MACE-MPA-0 (machine-learned potential) gives Ta6NbC7 (space group No. 71) (ε_biax = +1% in the (001) plane) a cell volume per atom of 11.4 Å³/atom. DFT (PBEsol) predicts that SrBiSbO6 (space group P312) (at 10 GPa) has a cell volume per atom of 13.8 Å³/atom. DFT (PBEsol) predicts that ScIrSi3 (space group No. 107) has a cell volume per atom of 16.1 Å³/atom. DFT (PBE) gives ordered Si0.5Ge0.5 (space group No. 51) (ε_biax = -2.4% in the (100) plane) a cell volume per atom of 21.3 Å³/atom. DFT (PBE) gives Ag3AsSe4 (space group No. 121) a cell volume per atom of 26.9 Å³/atom. As measured, unstrained LaCuOS (P4/nmm) has a volume of 17.00 Å³/atom (diffraction). WC gives lanthanum copper oxysulfide (LaCuOS) (space group No. 129) (under uniaxial strain of +1.5% in the [110] direction) a cell volume per atom of 16.5 Å³/atom. DFT (PBEsol) gives Hf3WO8 (space group Pmmm) (+3% biaxial strain in the (001) plane) a cell volume per atom of 10.7 Å³/atom. DFT (PBEsol) predicts that ordered In0.25Al0.75N (space group No. 8) (under uniaxial strain of -3% in the [010] direction) has a cell volume per atom of 11.5 Å³/atom. SevenNet-l3i5 (machine-learned potential) predicts that Ba3Ti2SnO9 (space group No. 38) (under uniaxial strain of +2.4% in the [001] direction) has a cell volume per atom of 13.9 Å³/atom. DFT (LDA) gives Cd3In2SiO8 (space group No. 8) a cell volume per atom of 12.7 Å³/atom. Experimentally, unstrained InSb (F-43m) has a volume of 34.12 Å³/atom (diffraction). r2SCAN+rVV10 gives zinc-blende InSb (space group F-43m) (+1% uniaxial strain along [111]) a cell volume per atom of 35.0 Å³/atom. When HgS (F-43m) at ambient pressure is measured, the volume is 25.05 Å³/atom (diffraction). PET-OMat-S (machine-learned potential) gives rocksalt mercury(II) sulfide (pressurized to 6 GPa) a cell volume per atom of 20.1 Å³/atom. Experiment gives KO4Cl (F-43m) at ambient pressure a volume of 17.37 Å³/atom (diffraction). DFT (PBEsol) gives KO4Cl (space group No. 216) (pressurized to 3 GPa) a cell volume per atom of 15.5 Å³/atom. DFT (PBEsol) gives Ga3P2As (space group No. 156) (ε_biax = +1.6% in the (0001) plane) a cell volume per atom of 21.4 Å³/atom. PBE+D3(BJ) predicts that SnMoS3Te (space group No. 156) has a cell volume per atom of 21.2 Å³/atom. PET-OMAD-S (machine-learned potential) gives MoC2 (space group No. 180) a cell volume per atom of 8.6 Å³/atom.